formula  symmetry  case  theory  remark  volume per atom [A^3/atom]  observed
EuMgF4  Cmcm  -  PBE+U  -  14.3  -
L21 Ni₂MnGa  -  under biaxial strain of -1% in the (001) plane  PET-OMat-S (machine-learned potential)  -  12.1  -
iron antimonate  F222  -  PET-OMat-S (machine-learned potential)  -  12.9  -
chalcopyrite silver indium selenide  I4̄2d  under biaxial strain of -2% in the (001) plane  PBEsol  -  27.0  unstrained AgInSe2 (I-42d): volume = 27.00 Å³/atom (diffraction)
grattarolaite (Fe₃PO₇)  -  -  MACE-MPA-0 (machine-learned potential)  not the ground state  12.3  volume = 11.54 Å³/atom (diffraction)
Sr2HfTiO6  P4/mmm  +1.5% biaxial strain in the (110) plane  PET-OMAD-S (machine-learned potential)  -  13.0  -
CuZnO₂ (copper zinc oxide)  P4/nmm  -  rev-vdW-DF2  -  12.3  -
HfGeSiSe₆  P2  -  PBE  -  38.3  -
W3ZrS6Se2  Imm2  -  PBE+D3(BJ)  -  18.9  -
rock-salt zirconium monosulfide  -  -  BLYP  -  18.9  ZrS (P4/nmm): volume = 19.88 Å³/atom (diffraction)
Sn4C3Ge  R3m  -  rev-vdW-DF2  -  19.0  -
Hf₄C₃Si  P6₃/mmc  -  PBEsol  -  13.7  -
HfSnSi2O8  Pmmm  -  MACE-MPA-0 (machine-learned potential)  -  10.5  -
ScYGaN₃ (scandium yttrium gallium nitride)  Cm  -  PBEsol  -  13.9  -
cadmium chloride  R3̄m  under biaxial strain of +2% in the (0001) plane  PBE+D3  -  25.9  unstrained CdCl2 (R-3m): volume = 24.94 Å³/atom (diffraction)
SrTaNO₂  C2/m  -  PBEsol  -  13.0  -
ordered Ge₁.₅Sn₁.₅N₄  P6̄  -  r2SCAN  -  14.3  -
ThCo₂Ge₂ (thorium cobalt germanide)  P4/nmm  -  SevenNet-0 (machine-learned potential)  -  16.7  -
ordered Al₀.₅Ga₀.₅P  P4̄m2  -  PET-OMAD-S (machine-learned potential)  -  20.3  -
MgHgZnTe3  P3m1  P3m1 order with 33% unlike pairs  PBEsol  -  31.9  -
Al4NAs3  Cmmm  -  PBE  -  16.3  -
β-CuBr  P63mc  -  MACE-MPA-0 (machine-learned potential)  -  23.8  volume = 23.77 Å³/atom (diffraction)
intermetallic HfNbW₂Mo₂  Imm2  -  PBEsol  -  17.3  -
platinum disulfide  P3̄m1  +1.6% uniaxial deformation along [11̄00]  LDA  -  16.5  unstrained PtS2 (P-3m1): volume = 18.26 Å³/atom (diffraction)